DFT results

Crystal  Symmetry  System  Theory  Remark  Result  experiment
BeHg<sub>3</sub>Te<sub>4</sub>  I-42m  -  r2SCAN  -  elastic constant C44 24.94 GPa; Poisson's ratio (Hill average) 0.319; longitudinal speed of sound in a polycrystal 3.060 km/s; transverse speed of sound in a polycrystal 1.578 km/s; elastic Debye temperature 166.2 K  -
CoPtNi<sub>2</sub>Al<sub>2</sub>  P4mm  -  PET-OMat-S (machine-learned potential)  -  bulk modulus 172 GPa  -
Sn<sub>3</sub>Ge<sub>3</sub>Se<sub>4</sub>Te<sub>2</sub>  Cm  Bi substituting for Te (next to 4 Ge and 2 Sn), 1 out of 6  mBJ  doubtful: the k-points may have missed a band edge, or a crossing of bands  calculated widest gap near the Fermi level 0.454 eV  -
Li<sub>3</sub>AgF<sub>4</sub>  Pm-3m  -  optB88-vdW  -  volume 11.7 Å³/atom  -
NbAu4  I4/m  (101) surface, 10.5 Å film  WC  -  work function 5.10 eV  -
TiRu<sub>6</sub>Al<sub>5</sub>  Cmmm  -  PET-MAD-S 1.6 (machine-learned potential)  -  volume 13.5 Å³/atom  -
In<sub>5</sub>NP<sub>2</sub>As<sub>2</sub> (010) surface  Cm  8.2 Å thick film  HSE06  -  electron affinity 3.99 eV  -
AgAsO<sub>3</sub>  R-3  neutral Ag-on-As antisite, periodic cell with 30 atoms  r2SCAN  -  mean outward shift of the defect site's first shell of neighbours 0.161 Å; largest shift of a host atom 0.211 Å  -
FeRu<sub>3</sub>Zn<sub>12</sub>  Amm2  -  PBEsol  -  density of states within about 0.4 eV of the Fermi level 0.419 states/eV per atom; spin polarisation near the Fermi level -11.28 %; largest spin moment on one atom 1.997 μB; energy of mixing from RuZn3 and FeZn3 in the I4/mmm structure -3.101 meV/atom  -
Sr<sub>2</sub>Cu<sub>4</sub>SnGe<sub>3</sub>  P-4m2  neutral Sr vacancy, 30-atom supercell, referenced to the pure elements  r2SCAN  -  formation energy 3.80 eV  -
HfTi2GeO8  Pm  neutral H interstitial, 24-atom cell  LDA  doubtful: the moment doesn't fit the electron count, so bands are partly filled on this k-mesh  net spin moment of the cell 0.778 μB; largest spin moment on one atom 0.201 μB  -
Sc<sub>2</sub>NbZn (110) surface  P4/mmm  6.5 Å thick film  r²SCAN+SOC  -  calculated band gap 0.00 eV  -
Sc<sub>2</sub>C (discandium carbide)  P-3m1  Ag substituting for Sc, 5.56% Ag doping  PBEsol  -  density of states within about 0.4 eV of the Fermi level 0.737 states/eV per atom  -
CaLa4Ag5  P4/mmm  (110) surface, 7.8 Å film  PBEsol  -  surface energy 0.85 J/m2  -
tetragonal perovskite barium metatitanate  -  Y substituting for Ba, 1 out of 8  PBEsol  -  calculated widest gap near the Fermi level 2.046 eV; calculated gap between filled and empty levels 0.000 eV  undoped BaTiO3 (P4mm): band gap 3.2 eV
V<sub>2</sub>MoFe (110) surface  Fm-3m  6.2 Å thick film  LDA  doubtful: it includes the strain energy of another functional's geometry  surface energy 3.39 J/m2  -
Cu2NiGeS4  Fmm2  -  MACE-MPA-0 (machine-learned potential)  -  volume 18.0 Å³/atom  -
Y2TeSe  P4mm  -  HSE06  -  density of states within about 0.2 eV of the Fermi level 0.389 states/eV per atom; mean Fermi velocity 6.610 10⁵ m/s  -
Ti<sub>8</sub>MoRh<sub>23</sub>  P4/mmm  -  PBEsol  -  density of states within about 0.4 eV of the Fermi level 0.839 states/eV per atom  -
W<sub>3</sub>Ta<sub>3</sub>Al<sub>2</sub>  Pmm2  -  PBEsol  -  transverse speed of sound in a polycrystal 2.482 km/s; elastic Debye temperature 328.1 K  -
rhombohedral diindium trioxide  -  Cu substituting for In, 25% Cu doping  PBEsol+U  -  net spin moment of the cell 2 μB; largest spin moment on one atom 0.901 μB  -
Ca<sub>2</sub>Pd<sub>3</sub>NiAs<sub>4</sub>  P-4m2  neutral Ni-on-As antisite (site 2 of 3), periodic cell with 30 atoms  OFR2  -  density of states within about 0.4 eV of the Fermi level 0.555 states/eV per atom  -
Y<sub>2</sub>NiF<sub>8</sub>  C2/m  neutral interstitial Xe atom, periodic cell with 33 atoms  PBEsol  -  net spin moment of the cell 6 μB; largest spin moment on one atom 1.682 μB  -
Mg<sub>2</sub>ZnBN<sub>3</sub>  I4/mmm  -  r2SCAN  -  median energy of the optical transitions 6.762 eV; energy of mixing from Mg3BN3 and Zn3BN3 in the P4/mmm structure -16.54 meV/atom  -